crystal; space group; case; experimental value; theory; mean atomic volume [Å3/atom]
Al2InGaN4; Amm2; -; -; r2SCAN+D3(BJ)-ATM; 11.8
Pd3MgCu2; P-3m1; -; -; DFT (r2SCAN); 14.2
SnCuAu₂; R3m; biaxially strained by -1.5% in the (10-10) plane; -; DFT (r2SCAN); 18.9
Au₃Y₂Ca; P4/mmm; -; -; rev-vdW-DF2; 23.2
TiCu5; F-43m; -; -; DFT (LDA); 11.9
ZnRu₂V; P4/mmm; -; -; SCAN+rVV10; 13.1
Be₃Sr₃SbAs₂H₃; R3; -; -; hybrid DFT (HSE06); 17.2
Ta2Ti5; I4/mmm; -; -; hybrid DFT (HSE06); 17.5
La₂O₃; R-3c; -; La2O3 (Ia-3): volume 18.62 Å³/atom (diffraction); DFT (LDA); 16.7
gamma-WO₃; -; -; volume 13.22 Å³/atom (diffraction); DFT (r2SCAN); 13.5
Co₂SbAsO₂; P2₁; -; -; DFT (r2SCAN); 12.6
WRu2Ir; Ama2; -; -; DFT (r2SCAN); 14.2